Simulation summary

Ni5Ag [Cmmm]; PET-OMat-S (machine-learned potential) (remark: without LO-TO splitting); highest optical phonon frequency at Γ: 266 cm^-1
ordered In₀.₂₅Al₀.₇₅As₀.₂₅Sb₀.₇₅ [R3m], with the lattice vectors of GaAl₃AsSb₃; HSE06 (remark: without LO-TO splitting); highest optical phonon frequency at Γ: 375 cm^-1
white P [P-1]; r²SCAN+D3(BJ) (remark: without LO-TO splitting); highest optical phonon frequency at Γ: 620 cm^-1; vs lab value: P (orthorhombic A17 black phosphorus, Cmce): highest zone-centre phonon 467 cm⁻¹ (Raman)
CaLaPd2As2 [P-3m1]; PET-OMat-S (machine-learned potential) (remark: without LO-TO splitting); highest optical phonon frequency at Γ: 209 cm^-1